1. orthorhombic Hf3N2O3 [Cmc21, orthorhombic], neutral N interstitial, 32-site supercell: HSE06 hybrid DFT theoretical widest DOS gap near the Fermi level EF 2.166 eV, theoretical occupied-unoccupied gap 2.166 eV, cell spin magnetic moment 1 μ_B, largest atomic spin magnetic moment 0.226 μ_B
2. triclinic Rb2ZnP2Se6 [P-1, triclinic]: N12-SX theoretical widest DOS gap near the Fermi level EF 2.841 eV, theoretical occupied-unoccupied gap 2.841 eV
3. triclinic AgIn2Po3At [P1, triclinic]: HSE06 hybrid DFT theoretical widest DOS gap near the Fermi level EF 0.480 eV, theoretical occupied-unoccupied gap 0.480 eV
4. rhombohedral In2O3: HISS theoretical widest DOS gap near the Fermi level EF 3.938 eV, theoretical occupied-unoccupied gap 3.938 eV [experimental value: optical gap = 3.7 eV (corundum (α))]
5. rhombohedral Pb7S5Se2 [R-3m, rhombohedral]: HSE06 hybrid DFT theoretical widest DOS gap near the Fermi level EF 0.811 eV, theoretical occupied-unoccupied gap 0.811 eV
6. cubic antiperovskite Na3TeH, neutral H-site vacancy, 40-site supercell: HSE06 hybrid DFT theoretical widest DOS gap near the Fermi level EF 1.427 eV, theoretical occupied-unoccupied gap 1.008 eV, cell spin magnetic moment 1 μ_B, largest atomic spin magnetic moment 0.017 μ_B
7. orthorhombic Si6C5Ge [C222, orthorhombic], neutral Si-site vacancy (4-fold site), 48-site supercell: GW (G0W0@HSE06) (remark: doubtful: the step to a band edge, which was taken from another method's bands, may not hold here) theoretical widest DOS gap near the Fermi level EF 0.732 eV, theoretical occupied-unoccupied gap 0.732 eV
8. trigonal Zr2SnS6 [P-3m1, trigonal], Se dopant on a S site (site 3 of 3), site fraction 1/24: HSE06+D3 theoretical widest DOS gap near the Fermi level EF 1.676 eV, theoretical occupied-unoccupied gap 1.676 eV
9. orthorhombic CsAuTe [Pmma, orthorhombic], neutral Cs-on-Au antisite, 24-site supercell: evGW0@PBEsol theoretical widest DOS gap near the Fermi level EF 2.398 eV, theoretical occupied-unoccupied gap 2.398 eV
10. rhombohedral ordered ZnS0.5Te0.5 [R3m, rhombohedral], neutral S-on-Te antisite, 28-site supercell: DFT (PBEsol) theoretical widest DOS gap near the Fermi level EF 0.493 eV, theoretical occupied-unoccupied gap 0.493 eV [experimental value: undoped ZnS0.5Te0.5 (alloy): band gap = 2.36 eV]
11. macedonite (PbTiO3), Ce dopant on a Ti site, site fraction 1/8: HSE06 hybrid DFT (remark: doubtful: it relaxed to a cell whose proportions differ from the given one's by over 8%) theoretical widest DOS gap near the Fermi level EF 2.915 eV, theoretical occupied-unoccupied gap 2.915 eV
12. delta′-SrSiO3: DSH theoretical widest DOS gap near the Fermi level EF 8.652 eV, theoretical occupied-unoccupied gap 8.652 eV
13. Fr3MnO4 [Imm2], S substituting for O (6-fold site), 1 in 16: r2SCAN+rVV10 theoretical widest DOS gap near the Fermi level EF 1.395 eV, theoretical occupied-unoccupied gap 1.395 eV
14. orthorhombic InAl4Te7 [Pmn21, orthorhombic], Ge dopant on an In site, site fraction 1/4: HSE06 hybrid DFT theoretical widest DOS gap near the Fermi level EF 1.335 eV, theoretical occupied-unoccupied gap 0.000 eV
15. triclinic Mn2CuAs2O8 [P-1, triclinic]: PBEsol+U theoretical widest DOS gap near the Fermi level EF 0.716 eV, theoretical occupied-unoccupied gap 0.645 eV
16. monoclinic ZrS3 [P21/m, monoclinic], Ag dopant on a Zr site, x_Ag = 25%: r2SCAN+D3(BJ) (remark: doubtful: the moment doesn't fit the electron count, so bands are partly filled on this k-mesh) theoretical widest DOS gap near the Fermi level EF 0.831 eV, theoretical occupied-unoccupied gap 0.000 eV [experimental value: undoped ZrS3 (monoclinic, P21/m): optical gap = 2.17 eV (single crystal, optical transmission)]
17. 2H-YCuO2 [P63/mmc, hexagonal], P dopant on a Cu site, site fraction 1/8: sX-LDA theoretical widest DOS gap near the Fermi level EF 1.857 eV, theoretical occupied-unoccupied gap 1.857 eV, cell spin magnetic moment 2 μ_B, largest atomic spin magnetic moment 0.703 μ_B [experimental value: undoped YCuO2 (phase not stated): optical gap = 3.5 eV]
18. Na2AgSbBr6 [R3], Te substituting for Br (site 1 of 2), 1 in 24: r2SCAN meta-GGA theoretical widest DOS gap near the Fermi level EF 1.665 eV, theoretical occupied-unoccupied gap 0.242 eV
19. rhombohedral Tl2InBiBr6 [R3, rhombohedral]: r2SCAN meta-GGA theoretical widest DOS gap near the Fermi level EF 1.924 eV, theoretical occupied-unoccupied gap 1.924 eV
20. HgPo [P3121], Cd substituting for Hg, 3.7% Cd: r2SCAN meta-GGA theoretical widest DOS gap near the Fermi level EF 0.381 eV, theoretical occupied-unoccupied gap 0.381 eV
21. cubic NbOsSb [F-43m, cubic], neutral Os interstitial, 24-site supercell: HSE06 hybrid DFT (remark: doubtful: the moment doesn't fit the electron count, so bands are partly filled on this k-mesh) theoretical widest DOS gap near the Fermi level EF 0.722 eV, theoretical occupied-unoccupied gap 0.000 eV, cell spin magnetic moment 1.25 μ_B, largest atomic spin magnetic moment 0.216 μ_B
22. monoclinic NaOH: PBEsol0 theoretical widest DOS gap near the Fermi level EF 5.522 eV, theoretical occupied-unoccupied gap 5.522 eV
23. tetragonal FrLiHgS2 [I-4m2, tetragonal]: DFT (PBEsol) theoretical widest DOS gap near the Fermi level EF 1.129 eV, theoretical occupied-unoccupied gap 1.129 eV
24. tetragonal K2Mg2AsBi [P4mm, tetragonal]: DD-r2SCANH theoretical widest DOS gap near the Fermi level EF 1.685 eV, theoretical occupied-unoccupied gap 1.685 eV
25. rhombohedral In3Al3PAs5 [R3, rhombohedral], Hg dopant on an Al site (site 3 of 3), site fraction 1/6: DFT (PBEsol) theoretical widest DOS gap near the Fermi level EF 0.509 eV, theoretical occupied-unoccupied gap 0.000 eV
26. monoclinic CsAlTe3 [P21/c, monoclinic]: HSE06 hybrid DFT theoretical widest DOS gap near the Fermi level EF 2.221 eV, theoretical occupied-unoccupied gap 2.221 eV
27. Rb2KRhF6 [Fm-3m]: HSE06 hybrid DFT theoretical widest DOS gap near the Fermi level EF 4.736 eV, theoretical occupied-unoccupied gap 4.736 eV
28. triclinic Ge6S3SeTe2 [P1, triclinic]: OFR2 theoretical widest DOS gap near the Fermi level EF 0.205 eV, theoretical occupied-unoccupied gap 0.205 eV
29. cubic Mg2Ge: HSE06 hybrid DFT theoretical widest DOS gap near the Fermi level EF 0.529 eV, theoretical occupied-unoccupied gap 0.529 eV [experimental value: band gap = 0.57 eV (0 K, indirect)]
30. monoclinic H4FeO2Br2 [C2/m, monoclinic]: HISS (remark: doubtful) theoretical widest DOS gap near the Fermi level EF 4.828 eV
31. monoclinic ordered In0.4Al0.6N [C2, monoclinic], neutral N-site vacancy (next to 2 Al), 30-site supercell: HSE06 hybrid DFT theoretical widest DOS gap near the Fermi level EF 2.553 eV, theoretical occupied-unoccupied gap 0.000 eV
32. hexagonal LiO [P63/mmc, hexagonal], Ti dopant on a Li site (site 2 of 2), site fraction 1/16: TASK theoretical widest DOS gap near the Fermi level EF 2.342 eV, theoretical occupied-unoccupied gap 0.116 eV [experimental value: undoped LiO (P63/mmc): optical gap = 3.0 eV (powder, 295 K, UV/Vis diffuse reflectance)]